Simulation summary

| compound | symmetry | case | functional | remark | result | experimental value |
|---|---|---|---|---|---|---|
| Na3MoO3F3 | R3 | -1.5% isotropic strain within the (0001) plane | DFT (r2SCAN) | - | lattice constant a 5.507 Å; lattice constant c 14.75 Å; density 3.472 g/cm³; mean distance to the nearest neighbour 2.013 Å; shortest distance from Na to its first shell of neighbours 2.228 Å; longest distance from Na to its first shell of neighbours 2.428 Å | unstrained Na3MoO3F3 (R3): a = 5.631, c = 14.546 Å (diffraction) |
| InGa2Sb3 | I-4m2 | at 2 GPa | DFT (r2SCAN) | - | lattice constant a 4.380 Å; lattice constant c 18.64 Å; density 5.755 g/cm³; mean distance to the nearest neighbour 2.663 Å; shortest distance from Ga to its first shell of neighbours 2.640 Å; longest distance from Ga to its first shell of neighbours 2.646 Å | - |
| La2PdZnAs2O2 | P-4m2 | +2.4% isotropic strain within the (110) plane | DFT (r2SCAN) | - | lattice constant a 4.119 Å; lattice constant c 9.124 Å; density 6.780 g/cm³; mean distance to the nearest neighbour 2.473 Å; shortest distance from As to its first shell of neighbours 2.554 Å; longest distance from As to its first shell of neighbours 2.554 Å | - |
| LiO | C2/m | - | DFT (r2SCAN) | - | lattice constant a 5.629 Å; lattice constant b 3.474 Å; lattice constant c 3.884 Å; density 2.170 g/cm³; mean distance to the nearest neighbour 1.730 Å; mean distance from Li to its 5 nearest neighbours 1.981 Å | LiO (P63/mmc): density 2.297 g/cm³ |
| Zn3MoN4 | Pmn21 | -1% biaxial strain in the (001) plane | DFT (r2SCAN) | - | lattice constant a 6.434 Å; lattice constant b 5.566 Å; lattice constant c 5.337 Å; density 6.048 g/cm³; mean distance to the nearest neighbour 1.916 Å; shortest distance from Mo to its first shell of neighbours 1.852 Å | Zn3MoN4 (Pmn21): a = 6.549, b = 5.673, c = 5.311 Å (295 K, diffraction, on the paper's own axes) |
| HfZrSe2Te2 | P-3m1 | - | r2SCAN+D3(BJ) | - | lattice constant a 3.845 Å; lattice constant c 13.08 Å; density 6.773 g/cm³; mean distance to the nearest neighbour 2.785 Å; shortest distance from Hf to its first shell of neighbours 2.689 Å; longest distance from Hf to its first shell of neighbours 2.689 Å | - |
| Hf8Rh2AgAu | I4/mmm | -3% isotropic strain within the (110) plane | DFT (r2SCAN) | - | lattice constant a 4.577 Å; lattice constant c 21.72 Å; density 14.17 g/cm³; mean distance to the nearest neighbour 2.868 Å; shortest distance from Ag to its first shell of neighbours 2.938 Å; longest distance from Ag to its first shell of neighbours 3.333 Å | - |
| palladinite (PdO) | - | - | DFT (r2SCAN) | - | lattice constant a 3.056 Å; lattice constant c 5.373 Å; density 8.103 g/cm³; mean distance to the nearest neighbour 2.034 Å; shortest distance from O to its first shell of neighbours 2.034 Å; longest distance from O to its first shell of neighbours 2.034 Å | a = 3.03, c = 5.33 Å (X-ray and neutron diffraction), density 8.31 g/cm³ |
| Cs2AgAuTiS4 | C222 | - | DFT (r2SCAN) | - | lattice constant a 5.942 Å; lattice constant b 13.90 Å; lattice constant c 6.075 Å; density 4.941 g/cm³; mean distance to the nearest neighbour 2.623 Å; shortest distance from Ag to its first shell of neighbours 2.565 Å | - |
| CaCd2Zn2Te5 | R3m | +1.5% uniaxial strain along [0001] | hybrid DFT (HSE06) | - | lattice constant a 4.533 Å; lattice constant c 58.22 Å; density 4.971 g/cm³; mean distance to the nearest neighbour 2.765 Å; shortest distance from Ca to its first shell of neighbours 2.980 Å; longest distance from Ca to its first shell of neighbours 3.146 Å | - |
| TiMo3S6Te2 | P3m1 | +1.5% isotropic strain within the (0001) plane | r2SCAN+D3(BJ) | - | lattice constant a 3.344 Å; lattice constant c 25.29 Å; density 5.310 g/cm³; mean distance to the nearest neighbour 2.479 Å; shortest distance from S to its first shell of neighbours 2.423 Å; longest distance from S to its first shell of neighbours 2.446 Å | - |
| SrCaAu2Zn | Imm2 | uniaxial [001] strain of +2% | DFT (r2SCAN) | - | lattice constant a 4.232 Å; lattice constant b 6.332 Å; lattice constant c 9.237 Å; density 7.877 g/cm³; mean distance to the nearest neighbour 2.882 Å; shortest distance from Sr to its first shell of neighbours 3.202 Å | - |
| Pt6CdAg3 | Pm | +2.25% isotropic strain within the (010) plane | DFT (r2SCAN) | - | lattice constant a 4.941 Å; lattice constant b 2.763 Å; lattice constant c 12.16 Å; density 16.22 g/cm³; mean distance to the nearest neighbour 2.763 Å; shortest distance from Cd to its first shell of neighbours 2.763 Å | - |
| K2HSI | P21/m | - | DFT (r2SCAN) | - | lattice constant a 6.899 Å; lattice constant b 4.952 Å; lattice constant c 9.344 Å; density 2.499 g/cm³; mean distance to the nearest neighbour 2.419 Å; β of the conventional cell 97.47 ° | - |
| Zn4AsPN6 | Cm | - | hybrid DFT (HSE06) | - | lattice constant a 5.524 Å; lattice constant b 9.484 Å; lattice constant c 5.036 Å; density 5.683 g/cm³; mean distance to the nearest neighbour 1.794 Å; β of the conventional cell 90.28 ° | - |
| AgCuGa2Se2Te2 | C2 | - | hybrid DFT (HSE06) | - | lattice constant a 8.492 Å; lattice constant b 11.62 Å; lattice constant c 5.971 Å; density 5.700 g/cm³; mean distance to the nearest neighbour 2.521 Å; β of the conventional cell 134.3 ° | - |
| K3NaTe2 | P-4m2 | - | hybrid DFT (HSE06) | - | lattice constant a 5.658 Å; lattice constant c 7.993 Å; density 2.567 g/cm³; mean distance to the nearest neighbour 3.445 Å | - |
| ordered InP0.5Sb0.5 | R3m | - | DFT (r2SCAN) | - | lattice constant a 4.404 Å; lattice constant c 43.31 Å; density 5.236 g/cm³; mean distance to the nearest neighbour 2.650 Å | - |
| Zr2SiAsTe2 | P-4m2 | - | r2SCAN+D3(BJ) | - | lattice constant a 3.728 Å; lattice constant c 9.953 Å; density 6.492 g/cm³; mean distance to the nearest neighbour 2.798 Å; shortest distance from Zr to its first shell of neighbours 2.787 Å; longest distance from Zr to its first shell of neighbours 2.970 Å | - |
| Rh2PtCu3 | Pm | - | DFT (r2SCAN) | - | lattice constant a 3.755 Å; lattice constant b 3.814 Å; lattice constant c 5.760 Å; density 12.59 g/cm³; mean distance to the nearest neighbour 2.575 Å; mean distance from Pt to its 12 nearest neighbours 2.660 Å | - |
| HfTeSe | C2/m | -0.75% isotropic strain within the (100) plane | r2SCAN+D3(BJ) | - | lattice constant a 14.52 Å; lattice constant b 3.842 Å; lattice constant c 6.632 Å; density 7.622 g/cm³; mean distance to the nearest neighbour 2.730 Å; shortest distance from Te to its first shell of neighbours 2.882 Å | - |
| Ag4InSn3Sb4 | Pm | - | DFT (PBEsol) | - | lattice constant a 6.911 Å; lattice constant b 5.736 Å; lattice constant c 7.000 Å; density 8.315 g/cm³; mean distance to the nearest neighbour 2.935 Å; β of the conventional cell 90.25 ° | - |
| Ga2Al2N3As | Cmm2 | - | DFT (r2SCAN) | - | lattice constant a 6.673 Å; lattice constant b 6.785 Å; lattice constant c 4.731 Å; density 4.811 g/cm³; mean distance to the nearest neighbour 2.012 Å | - |
| TeO2 | Fdd2 | uniaxial [010] strain of -1% | hybrid DFT (HSE06) | - | lattice constant a 8.329 Å; lattice constant b 10.23 Å; lattice constant c 4.549 Å; density 5.468 g/cm³; mean distance to the nearest neighbour 1.871 Å; shortest distance from O to its first shell of neighbours 1.871 Å | unstrained TeO2 (paratellurite, P41212): density 5.9 g/cm³ (single crystal, 293 K) |
| AcZn2VN4 | I-42m | -1% uniaxial strain along [001] | DFT (r2SCAN) | - | lattice constant a 5.386 Å; lattice constant c 7.275 Å; density 7.314 g/cm³; mean distance to the nearest neighbour 1.981 Å; shortest distance from Zn to its first shell of neighbours 2.090 Å; longest distance from Zn to its first shell of neighbours 2.090 Å | - |
| B5Bi2As2Sb | R3m | - | DFT (r2SCAN) | - | lattice constant a 3.653 Å; lattice constant c 44.87 Å; density 7.145 g/cm³; mean distance to the nearest neighbour 2.169 Å; shortest distance from Sb to its first shell of neighbours 2.244 Å; longest distance from Sb to its first shell of neighbours 2.249 Å | - |
| K3InBr4 | I4/mmm | +3.6% biaxial strain in the (001) plane | DFT (r2SCAN) | - | lattice constant a 6.846 Å; lattice constant c 13.12 Å; density 2.980 g/cm³; mean distance to the nearest neighbour 3.278 Å; shortest distance from In to its first shell of neighbours 3.288 Å; longest distance from In to its first shell of neighbours 3.423 Å | - |
| CaNb2O6 | C2/m | - | DFT (PBEsol) | doubtful | lattice constant a 9.964 Å | - |
| ordered BaSn0.5Ge0.5 | C2 | - | DFT (r2SCAN) | - | lattice constant a 5.249 Å; lattice constant b 12.33 Å; lattice constant c 4.526 Å; density 5.283 g/cm³; mean distance to the nearest neighbour 3.194 Å; mean distance from Sn to its 2 nearest neighbours 2.823 Å | - |
| antiperovskite Mg3NBi | - | - | DFT (r2SCAN) | - | lattice constant a 4.387 Å; density 5.819 g/cm³; mean distance to the nearest neighbour 2.375 Å; mean distance from Mg to its 2 nearest neighbours 2.194 Å | - |
| Cs5CuO2Te | P4/mmm | under 1.5 GPa pressure | DFT (r2SCAN) | - | lattice constant a 5.832 Å; lattice constant c 9.373 Å; density 4.624 g/cm³; mean distance to the nearest neighbour 2.652 Å; shortest distance from Cs to its first shell of neighbours 2.910 Å; longest distance from Cs to its first shell of neighbours 2.935 Å | - |
| rhombohedral WS2 | - | +3% isotropic strain within the (0001) plane | r2SCAN+D3(BJ) | - | lattice constant a 3.266 Å; lattice constant c 18.28 Å; density 7.315 g/cm³; mean distance to the nearest neighbour 2.427 Å; shortest distance from W to its first shell of neighbours 2.427 Å; longest distance from W to its first shell of neighbours 2.428 Å | unstrained WS2 (3R, R3m): a = 3.16, c = 18.45 Å, density 7.73 g/cm³ |